orthorhombic perovskite TbCoO3: calculated and measured properties

Volume
- calculated, r²SCAN+U: 10.3 Å³/atom
- calculated, GGA-PBEsol: 10.16 Å³/atom
- calculated, r²SCAN+rVV10: 10.18 Å³/atom
- calculated, r²SCAN: 10.27 Å³/atom
- calculated, PBE+U: 10.55 Å³/atom
- calculated, GGA-PBE: 10.57 Å³/atom
- calculated, r²SCANh: 10.18 Å³/atom
- calculated, PET-OMat-S (machine-learned potential): 10.58 Å³/atom
- experiment: 10.42 Å³/atom (diffraction)